Simulation summary

## Li3Ag3PAs in No. 156, P = 5 GPa
DFT-PBE results
mean density of states in a window of roughly ±0.2 eV centred on EF: 0.051 states/eV per atom

## Ta6AlSnC4 in No. 187
rev-vdW-DF2 results
calculated band gap Eg: 0.0 eV

## Ru2CoNiAl4 in No. 166, +1.2% [0001] uniaxial strain
DFT-PBE results
V/N: 13 Å^3/atom

## zinc telluride, +2.4% biaxial strain parallel to (001)
PET-OMat-S (machine-learned potential) results
lowest ω_opt(Γ) (< 0 if imaginary): 160.1 cm⁻¹

## ScAlO3 in R-3, R3 order with 64% unlike pairs
HSEsol results
calculated band gap Eg: 6.2 eV

## BeFeNi2 in No. 123, +0.75% biaxial strain parallel to (001)
DFT-PBE results
strain perpendicular to the (001) plane: -0.822 %

## SnGeBi4Se8, sheet
DFT-PBEsol results
EA: 5.0 eV

## ZrTi2PdSi4 in No. 6, +1.5% equibiaxial strain in (010), other strain components zero
DFT-PBEsol results
calculated band gap Eg: 0.0 eV

## TiSiO4 in P2, +2.4% biaxial strain in the (001) plane
rigid-ion Morse (force field) results
V/N: 16 Å^3/atom

## octalithium stannate in No. 148, +2% biaxial strain parallel to (10-10)
PBE+D3(BJ) results
remark: doubtful
hole conductivity effective mass (directional harmonic mean): 1.849 m_e

## h-zirconium ruthenium phosphide in No. 189
DFT-PBE results
remark: doubtful: it includes the strain energy of another functional's geometry
E_f: -1.1 eV per atom

## indium in No. 194
DFT-PBEsol results
lowest ω_opt(Γ) (< 0 if imaginary): 14.34 cm⁻¹

## Zr3Ge3N8 in No. 5, -1% biaxial strain parallel to (100)
B3LYP results
calculated band gap Eg: 3.2 eV

## Pb2SiGeN4 in No. 156, +2% equibiaxial strain in (0001), other strain components zero
r2SCAN+rVV10 results
energy difference ΔE with respect to the unstrained lattice: 12.29 meV/atom
mean in-plane normal stress in the tension-positive convention: 5.920 GPa

## Ag2TeO3 in C2/m
DFT-PBEsol results
V/N: 18 Å^3/atom
experimental value: Ag2TeO3 (P21/c): volume 15.13 Å³/atom (diffraction)

## Cu3PSb in No. 156, P = 2 GPa
DFT-PBE results
mean density of states in a window of roughly ±0.2 eV centred on EF: 0.546 states/eV per atom